Computed values

| Crystal | Symmetry | System | Method | Calculated minimum direct band gap [eV] | experiment |
|---|---|---|---|---|---|
| alpha-calcium fluoride | - | - | DFT (PBE) | 7.582 | smallest direct gap = 11.7 eV (fluorite, single crystal, Γ15-Γ1 interband transition, above exciton peak, reflection spectra) |
| Y₂InN₃ (yttrium indium nitride) | P3̄m1, trigonal | on the lattice of Sc2InN3 | GW (G0W0@PBE) | 2.345 | - |
| α-quartz silicon dioxide | P3₁21, trigonal | +2.4% biaxial strain in the (0001) plane, other dimensions held | DFT (PBE) | 6.368 | unstrained SiO2 (P42/mnm): optical gap = 8.75 eV (single crystal, 290 K, optical absorption threshold) |
| lithium zinc nitride | F4̄3m, cubic | - | GW (G0W0@PBE) | 1.293 | band gap = 1.91 eV (at an unstated temperature) |
| KF | Fm-3m | - | GW (G0W0@LDA) | 10.18 | band gap = 11.0 eV (rock-salt, approximate) |
| table salt | - | - | SCAN | 6.058 | band gap = 8.75 eV (at an uncertain temperature) |
| ordered Sn₀.₂₅Si₀.₇₅ | P4̄m2, tetragonal | -0.75% biaxial strain in the (001) plane | HSE06 hybrid DFT | 1.076 | - |
| CaAlSiH | P3m1, trigonal | -2% biaxial strain in the (0001) plane | DFT-LDA | 1.346 | - |
| half-Heusler LuNiBi | - | - | HSE06 hybrid DFT | 0.953 | - |
| MgCdSe2 | P3m1 | - | HSE06@PBE | 2.251 | - |
| lead dichloride | Fm3̄m, cubic | - | DFT (PBEsol) | 3.861 | PbCl2 (orthorhombic, Pnma): band gap = 4.86 eV (5 K, from n=1 and n=2 excitons, assumed hydrogenic, exciton series) |
| BeZnSeTe | P3m1, trigonal | -0.75% biaxial strain in the (0001) plane | HSE06@PBE | 2.241 | - |
| AlBAs₂ | R3m, rhombohedral | - | DFT (PBEsol) | 0.540 | - |
| SrHgO₂ (strontium mercury oxide) | R3̄m, rhombohedral | - | DFT (PBE) | 2.793 | - |
| calcium metaantimonate | P3̄1m, trigonal | on the lattice of PbSb2O6 | DFT (PBE) | 2.694 | - |
| cadmium telluride | - | at 3 GPa | PBE0 | 2.394 | CdTe (β, F-43m) at ambient pressure: band gap = 1.44 eV (300 K) |
| fluorite-type SrCl2 | Fm-3m | - | DFT-LDA | 5.134 | band gap = 7.5 eV |
| Ruddlesden-Popper Sr2TiO4 | I4/mmm | - | HSE06 hybrid DFT | 3.671 | - |
| antifluorite rubidium telluride | - | -3% uniaxial strain along [001] | TASK | 4.601 | - |
| calcia | - | - | DFT (PBE) | 3.996 | smallest direct gap = 6.88 eV (NaCl structure, 2 K, at X) |
| BeZnS₂ (beryllium zinc sulfide) | P4̄m2, tetragonal | -3.6% uniaxial strain along [001], other dimensions held | HSE06 hybrid DFT | 4.030 | - |
| NaPF6 | Fm-3m | +3% biaxial strain in the (001) plane | rSCAN | 8.165 | - |
| rock-salt barium sulphide | Fm3̄m, cubic | at 1.5 GPa | DFT-LDA | 1.907 | BaS (NaCl structure, Fm-3m) at ambient pressure: smallest direct gap = 3.94 eV (2 K, at X) |
| galena (lead sulphide) | Fm3̄m, cubic | +2.4% biaxial strain in the (001) plane | B3LYP | 1.582 | unstrained PbS (rocksalt, Fm-3m): smallest direct gap = 0.41 eV (300 K, direct) |